Within DFT-PBE, SrZrCo4As4 (No. 12) (spin-restricted) (remark: doubtful: it includes the strain energy of another functional's geometry) is found to have a ΔE vs. the FM-initialized calculation of 66.91 meV per Co atom.
Ga2Ge4O11 (No. 2) was studied in PBEsol+D3(BJ), where its calculated E_gap equals 1.96 eV.
Within PET-OMat-S (machine-learned potential), Ni2CuSn (Amm2) is found to have an atomic volume of 13.3 Å3/atom. Experiment gives Ni2CuSn (Fm-3m) a volume of 13.05 Å³/atom (diffraction).
Within MEAM (force field), Fe2Ni (No. 139) (starting from orthorhombic Fmmm) is found to have an atomic volume of 11.6 Å3/atom.
PdNiGe2 (No. 31) was studied in DFT (LDA), where its cell parameter a equals 3.487 Å, its lattice constant b equals 5.483 Å, its lattice constant c equals 5.922 Å, its ρ equals 9.104 g/cm3 and its avg. NN distance rNN equals 2.381 Å.
ZrWSi2 (No. 47) was studied in r2SCAN+rVV10, where its DOS within ~0.2 eV of EF equals 0.524 states/eV per atom and its average Fermi velocity equals 5.703 10⁵ m/s.
Within PET-OMat-S (machine-learned potential), beta1-Ni3Si is found to have a frequency of the lowest Γ-point optical mode (negative values denote imaginary frequencies) of 191.1 cm^-1.
Within MACE-MPA-0 (machine-learned potential), Ge3N4 (No. 220) (in the Zr3N4 lattice) is found to have a frequency of the lowest Γ-point optical mode (negative values denote imaginary frequencies) of 139.8 cm^-1.